First-principles data

Pt2SSe2Te (P3m1, #156) | PBE+D3(BJ) | energy of formation: 0.01 eV per atom
A-type Y2O3 (P-3m1), on the lattice of Gd2O3 | PBEsol | mean distance to the nearest neighbour: 2.295 Å | mean distance from the Y site to its 7 nearest neighbours: 2.393 Å
L12 PdPt3, sheared by +1.2% between the [110] and [001] axes | r2SCAN | computed band gap: 0.00 eV
Cd5S3Se2 (R3m, #160), +2% (0001) biaxial strain | PET-MAD-S 1.6 (machine-learned potential) | volume: 27.3 Å³ per atom
WTeO6 (R-3, #148) | PET-OMAD-S (machine-learned potential) | volume: 12.4 Å³ per atom
α-Fe, ε_[001] = +2.4%, uniaxial | LDA | net moment: 2.12 μB per atom [experiment: unstrained Fe (Im-3m): saturation moment per atom = 2.22 μB (magnetization)]
TaNbN2 (Pm, #6), +2% (001) biaxial strain | PET-OMAD-S (machine-learned potential) | energy relative to the unstrained cell: 17.20 meV/atom | mean in-plane stress, positive in tension: 12.69 GPa
Hf2CSi (Pmm2, #25) | PBE | density of states within about 0.2 eV of the Fermi level: 0.393 states/eV per atom | mean Fermi velocity: 2.903 10⁵ m/s
Pb3Ti2SnO9 (Cm, #8), +0.75% (001) biaxial strain | PBE | longest distance from O to its first shell of neighbours: 2.080 Å | strain normal to the (001) plane: -0.419 %
TiTaW2Mo4 (R-3m, #166), (0001) biaxial strain, ε_∥ = +1%, ε_⊥ = 0 | PBEsol | mean distance to the nearest neighbour: 2.714 Å | shortest distance from Ta to its first shell of neighbours: 2.736 Å | longest distance from Ta to its first shell of neighbours: 2.754 Å
Ni2CoPd (P-6m2, #187) | EAM (force field) | lowest optical phonon at the zone centre (negative if imaginary): 69.10 cm⁻¹
AuIn4 (Ccce) | SCAN | density of states within about 0.2 eV of the Fermi level: 0.373 states/eV per atom
SnGe3SeTe3 (Cm, #8), (001) biaxial strain, ε_∥ = +2%, ε_⊥ = 0 | PBE (remark: doubtful) | mean electron mass: 0.22 electron masses
MnP2O7 (P63/m, #176), FM spin arrangement | HSE03 | largest spin moment on one atom: 2.890 μB
HfTiTe4 (Pc, #7) | PBE | density: 7.381 g/cm³ | mean distance to the nearest neighbour: 2.801 Å | lattice constant a: 6.861 Å | lattice constant b: 6.824 Å | lattice constant c: 7.082 Å | β of the conventional cell: 90.92 °
SrLa (P-6m2, #187) | PET-MAD-S 1.6 (machine-learned potential) | volume: 42.6 Å³ per atom
Na4MgAu (I422, #97), +1.5% (110) biaxial strain | PBEsol | density of states within about 0.2 eV of the Fermi level: 0.400 states/eV per atom | energy relative to the unstrained cell: 1.273 meV/atom | mean in-plane stress, positive in tension: 0.636 GPa
SiGe (R3m, #160) | SCAN (remark: doubtful: it includes the strain energy of another functional's geometry) | energy of formation: 0.02 eV per atom
Mg2YNbO6 (Cc, #9) | PBE | volume: 13.3 Å³ per atom
InGa2AlO6 (Cm, #8), ε_[010] = +2%, uniaxial | LDA | computed band gap: 2.08 eV
InAlN2 (P3m1, #156), P = 4.5 GPa | PBEsol | computed band gap: 1.00 eV [experiment: Al0.5In0.5N (alloy, wurtzite, P63mc): optical gap = 2.56 eV (film, sputtered on sapphire, degenerate n-type 10^20-10^21 cm-3, Burstein-Moss shifted)]
GeSi2O6 (C222, #21), ε_[001] = +3%, uniaxial | LDA | volume: 14.4 Å³ per atom
CdBeSeTe (P3m1, #156) | r2SCAN (remark: without LO-TO splitting) | top optical phonon: 462 cm⁻¹
HfSn2S3Se3 (Cm, #8) | rev-vdW-DF2 (remark: doubtful: the gap is so narrow that the bands may be inverted) | mean electron mass: 0.69 electron masses